First-principles data

Ti2PbC [P63/mmc], +0.75% biaxial strain in the (0001) plane / PBEsol / cell parameter a 3.210 Å / lattice parameter c 13.77 Å / volumetric mass density 8.515 g cm⁻³ / average nearest-neighbor distance ⟨d_NN⟩ 2.358 Å / shortest Pb–neighbor distance in the first coordination shell 3.009 Å / longest Pb bond length in the first coordination shell 3.210 Å; vs expt.: unstrained Ti2PbC (P63/mmc): a = 3.2 Å (powder), density = 8.55 g/cm³ (theoretical density from lattice parameters)
Se [P3121] / r2SCAN+rVV10 / K_0 21 GPa; vs expt.: bulk modulus = 8.3 GPa (298 K)
GeMgN₄Si₂ [I-4, no. 82] / LDA / V/N 11.2 Å^3/atom
In₄SSe₂Te [R3m, no. 160] / PBE+D3(BJ) (remark: doubtful: the gap is so narrow that the bands may be inverted) / electron effective mass m* 0.07 m0
Hg₄SSe₂Te [Amm2, no. 38] / LDA / K_0 55 GPa
GaS, sheet, +1.6% uniaxial strain in its plane, at right angles to a shortest lattice vector / revPBE+D3(BJ) / strain energy E_s 1.700 meV/atom / uniaxial stress (tension positive) 1.264 N/m
O₇ScSi₂Y [C2, no. 5], +2.4% biaxial strain in the (001) plane / PBEsol / V/N 12.4 Å^3/atom
AlB₅N₄P₂ [Amm2, no. 38] / rev-vdW-DF2 / heat of formation -0.16 eV/atom
SrTiO3 [Amm2], at 3 GPa / HSEsol / calculated VBM–CBM gap 3.25 eV; vs expt.: SrTiO3 (perovskite) at ambient pressure: band gap = 3.2 eV (indirect, approximate)
Co₂K₂O₁₃Ta₄ [C2/m, no. 12] / PBE+U / heat of formation -2.84 eV/atom
PdPtS2 [P-3m1] / MACE-MPA-0 (machine-learned potential) (remark: without LO-TO splitting) / highest Γ-point phonon frequency 219 cm^-1
LiRhIn2 [Fm-3m] / r2SCAN / volumetric mass density 8.348 g cm⁻³ / average nearest-neighbor distance ⟨d_NN⟩ 2.799 Å / cell parameter a 6.464 Å / mean In-site bond distance (CN = 8) 2.799 Å
Co₂Fe₃Ni [P4/mmm, no. 123], +3% biaxial strain in the (001) plane / PBE / density of states N(E) averaged over approximately E_F ± 0.2 eV 1.036 states/eV per atom / degree of spin polarisation around E_F -71.22 % / maximum local spin moment 2.767 μB / strain energy E_s 9.084 meV/atom / half-trace of the in-plane stress tensor (compression negative) 4.395 GPa
BaO₆SrZr₂ [Pmm2, no. 25] / rigid-ion Morse (force field) (remark: doubtful) / Voigt–Reuss–Hill shear modulus 101.7 GPa / Young's modulus E in the Hill approximation 257.0 GPa / second-order elastic constant C11 387.0 GPa / second-order elastic constant C12 78.60 GPa / second-order elastic constant C13 77.22 GPa / second-order elastic constant C33 387.9 GPa
Sr2PtSO6 [I4/m] / PBE / K_0 126 GPa
O₄TaY [P-4m2, no. 115], at 4.5 GPa / HSE06@PBE / calculated VBM–CBM gap 4.32 eV; vs expt.: O4TaY (phase not stated): optical gap = 5.1 eV (undoped, absorption and luminescence spectra)
LiAlSe2 [Pna21] / PBEsol / V/N 23.0 Å^3/atom
Ge5Si3 [R3m], +2.25% uniaxial strain along [0001], other dimensions held / GFN1-xTB (tight binding) / strain energy E_s 4.757 meV/atom / applied uniaxial stress (σ > 0 for tension) 2.814 GPa
Mn₃Ni₃Sn₂ [Pm, no. 6], -1.2% uniaxial strain along [100] / PBE / density of states N(E) averaged over approximately E_F ± 0.2 eV 0.739 states/eV per atom / degree of spin polarisation around E_F -3.47 % / maximum local spin moment 3.296 μB / strain energy E_s 0.925 meV/atom / applied uniaxial stress (σ > 0 for tension) -1.712 GPa
ordered Mg₀.₈₇₅Zn₀.₁₂₅O [Cmmm, no. 65], -1.5% uniaxial strain along [100] / LDA (remark: doubtful) / harmonic average of the effective mass of holes over crystal directions 1.775 m0
CuIn [Pm-3m, no. 221] / r2SCAN+D3(BJ) (remark: doubtful: it includes the strain energy of another functional's geometry) / heat of formation 0.16 eV/atom
antiperovskite AlCFe₃ / PBEsol / magnetic moment 0.58 μ_B/atom
GeSb₂Se₂Te₂, ultrathin sheet / LDA (remark: doubtful) / valence band maximum below the vacuum level 6.00 eV
ordered Mg₀.₅Zn₀.₅O [Cm, no. 8], +0.75% uniaxial strain along [100] / LDA / harmonic average of the effective mass of holes over crystal directions 0.805 m0 / strain energy E_s 0.238 meV/atom / applied uniaxial stress (σ > 0 for tension) 0.926 GPa